Calculated properties

Q: What does OFR2 give for Zr<sub>2</sub>S (space group P6<sub>3</sub>/mmc, hexagonal) (at 7.5 GPa)?
A: The calculated energy gap is 0.0 eV.

Task: estimate the WC result for BaSiN<sub>2</sub> (space group I-42d, tetragonal).
Answer: calculated energy gap 2.1 eV
In experiments on BaSiN2 (Cmce), the optical gap is 4.1 eV (roughly, at an unstated temperature).

Q: What does r2SCAN give for ZnCo<sub>3</sub>Mn<sub>2</sub> (space group P-3m1, trigonal)?
A: The calculated energy gap is 0.0 eV.

Task: estimate the HSE06 result for RbSeO<sub>4</sub>F (space group P-1, triclinic) (on the lattice of RbSO4F).
Answer: calculated energy gap 5.2 eV

Task: estimate the HSE06 result for ordered Ga<sub>0.125</sub>Al<sub>0.875</sub>P<sub>0.25</sub>As<sub>0.75</sub> (space group Pm, monoclinic) (+2% biaxial strain in the (100) plane).
Answer: calculated energy gap 1.9 eV

Q: What does LDA give for Mo<sub>3</sub>TiSe<sub>2</sub>Te<sub>6</sub> (space group P3m1, trigonal) (on the lattice of ZrMo3Se2Te6)?
A: The calculated energy gap is 0.0 eV.

Q: What does LDA (VWN) give for ordered Ta<sub>0.25</sub>Nb<sub>0.75</sub>N (space group Pmm2, orthorhombic)?
A: The calculated energy gap is 0.0 eV.

Task: estimate the HSE06 result for scheelite-type MoCaO<sub>4</sub> (-0.8% biaxial strain in the (100) plane).
Answer: calculated energy gap 5.0 eV
Experiment gives unstrained MoCaO4 (tetragonal scheelite, I41/a) a band gap of 3.79 eV (powder, UV-vis diffuse reflectance).

Q: What does HSE06 give for Ta<sub>2</sub>Nb<sub>4</sub>As<sub>3</sub>Bi<sub>3</sub> (space group Cm, monoclinic)?
A: The calculated energy gap is 0.0 eV.

Q: What does LDA (VWN) give for PdSe (space group P6<sub>3</sub>mc, hexagonal)?
A: The calculated energy gap is 0.0 eV.
As measured, PdSe (P42/m) has a band gap of 0.2 eV (thermal gap).

Q: What does LDA give for CuNa<sub>2</sub>SbS<sub>4</sub> (space group Amm2, orthorhombic) (+3% biaxial strain in the (001) plane)?
A: The calculated energy gap is 0.0 eV.

Task: estimate the DSH result for Cr<sub>2</sub>MgO<sub>4</sub> (space group Fd-3m, cubic) (remark: not the ground state).
Answer: calculated energy gap 6.6 eV
Experimentally, Cr2MgO4 (Fd-3m) has a band gap of 3.47 eV (nanostructure, UV-vis absorbance).

Q: What does HSE06 give for ordered W<sub>0.75</sub>Mo<sub>0.25</sub>O<sub>3</sub> (space group Cm, monoclinic)?
A: The calculated energy gap is 2.2 eV.

Task: estimate the HSE06 result for KV2Br6 (space group P-31m) (spins ferromagnetic).
Answer: calculated energy gap 0.0 eV

Q: What does r²SCAN+D3(BJ) give for ZrTiTe4 (space group P2/m) (+1% uniaxial strain along [001])?
A: The calculated energy gap is 0.0 eV.

Q: What does HISS give for Cu<sub>4</sub>Pt<sub>5</sub>Rh (space group P4/mmm, tetragonal)?
A: The calculated energy gap is 0.0 eV.